DFT results

compound & space group & functional & V/N [Å^3/atom] & experiment \\
\hline
Ba$_{2}$AlAu & #38 & DFT (r2SCAN) & 35.5 & - \\
β-HgS & #216 & DFT (r2SCAN) & 26.2 & volume 25.05 Å³/atom (diffraction) \\
MgCd$_{3}$SeTe$_{3}$ & #25 & DFT-PBEsol & 32.2 & - \\
BaZrN$_{2}$ & #129 & PET-OMAD-S (machine-learned potential) & 17.9 & - \\